At the PBEsol level, chromium tantalate in Cmmm, orthorhombic shows a density of states within about 0.2 eV of the Fermi energy of 0.126 states/eV per atom, a degree of spin polarisation around E_F of 97.79 % and a largest local spin magnetic moment μ_spin of 2.331 μB.
According to vdW-DF, the (10-10) surface of C14 YOs2 in P63/mmc, hexagonal (13.6 Å thick film) (remark: doubtful: it includes the strain energy of another functional's geometry) has a surface energy σ of 2.15 J m-2.
According to PET-MAD-S 1.6 (machine-learned potential), the In_Cd defect in hcp cadmium (1 out of 36) has a substitutional energy of 0.17 eV.
At the LDA level, orthorhombic magnesium germanium nitride in Pna21, orthorhombic shows a volume of 11.5 Å3/atom.
According to PBEsol, the V_P^{0} defect in titanium phosphide in Fm-3m, cubic (supercell of 32 atoms, under phosphorus-rich conditions) has an energy of formation of 2.28 eV.
According to LDA, a sheet of MoSeTe in P-3m1 (2 layers) has an electron affinity of 3.83 eV.
At the MACE-MPA-0 (machine-learned potential) level, Sc4In3N7 in R-3m shows an arithmetic mean of the Voigt and Reuss shear moduli of 115.2 GPa, an aggregate Young's modulus Y (VRH) of 282.9 GPa, a C11 of 354.0 GPa, a C12 of 100.0 GPa, a C13 of 81.83 GPa and a C33 of 328.5 GPa.
At the optB88-vdW level, HZO in I-4m2, tetragonal shows a calculated smallest direct gap of 4.351 eV.
At the vdW-DF-cx level, YGa2 in P6/mmm, hexagonal shows a density of states within about 0.4 eV of the Fermi energy of 0.458 states/eV per atom.
At the PBE level, Ga2Al2AsSb3 in Cm, monoclinic (remark: doubtful: it includes the strain energy of another functional's geometry) shows an E_f of -0.20 eV per atom.
According to PBE+rVV10L, the (11-20) surface of BAlAsSb in R3m, rhombohedral (5.8 Å thick film) has a work function Φ of 4.95 eV.
According to HSE06@PBE, the (010) surface of GaAl2P2As in Imm2, orthorhombic (11.8 Å thick film) has a calculated bandgap energy of 1.76 eV.
At the GLLB-SC level, BiSbS3 in R3m, rhombohedral shows a calculated bandgap energy of 0.97 eV.
At the r2SCAN level, a neutral Sn vacancy in bct Sn in I4/mmm (32-atom cell) (remark: doubtful: the k-mesh, or the interpolation on it, may be too coarse) shows a density of states within about 0.4 eV of the Fermi energy of 0.583 states/eV per atom.
At the PBE level, a neutral Si-on-Ge antisite in Si3GeSn2 in P3m1 (24-atom cell) shows a density of states within about 0.4 eV of the Fermi energy of 0.089 states/eV per atom.
At the MACE-MPA-0 (machine-learned potential) level, the (10-10) surface of hexagonal zinc selenide (10.3 Å thick film) shows a surface energy σ of 0.29 J m-2. Experiment gives ZnSe (F-43m) a surface energy of 0.6 J/m² ((110) face, fracture energy, fracture experiments).
At the MACE-MPA-0 (machine-learned potential) level, the V_Pd^{0} defect in palladium diselenide in Pa-3, cubic (supercell of 24 atoms, under palladium-rich conditions) shows an energy of formation of 0.68 eV.
At the PET-OMat-S (machine-learned potential) level, TaNbP2 in Pc, monoclinic shows an arithmetic mean of the Voigt and Reuss shear moduli of 112.5 GPa, an aggregate Young's modulus Y (VRH) of 283.5 GPa, a Voigt-Reuss-Hill Poisson ratio ν_VRH of 0.261, a polycrystalline longitudinal elastic wave velocity v_l of 6.321 km s⁻¹, a transverse elastic wave velocity in the polycrystal of 3.597 km s⁻¹ and a Debye temperature (elastic) of 472.0 K.
According to PBE, the (11-20) surface of CdZnTe2 in P3m1 (4.5 Å film) has a valence band maximum below the vacuum level of 5.61 eV.
According to PBEsol, ZrSiC2 in R3m, rhombohedral (remark: doubtful: it includes the strain energy of another functional's geometry) has an E_f of 0.01 eV per atom.
At the PBE+D3(BJ) level, CdZn3O4 in Cm, monoclinic shows a calculated bandgap energy of 0.53 eV. In experiments on CdZn3O4 (alloy, P63mc), the band gap is 2.46 eV (film, near-band-edge luminescence).
According to RPBE, SnSi7Ge3C5 in Cm, monoclinic (remark: doubtful: it includes the strain energy of another functional's geometry) has a mixing enthalpy with respect to I-4m2 SnSi7Ge8 and I-4m2 SnSi7C8 of 433.1 meV atom⁻¹.
At the SevenNet-0 (machine-learned potential) level, a two-dimensional (2D) nanosheet of InSbTe3 in C2/m, monoclinic (1-layer slab) (remark: doubtful: it includes the strain energy of another functional's geometry) shows an E_f of -0.23 eV per atom.
At the PBE+D3(BJ) level, the (100) surface of BaLa2Cl8 in C2/m, monoclinic (4.2 Å thick film) shows an electron affinity of 3.25 eV.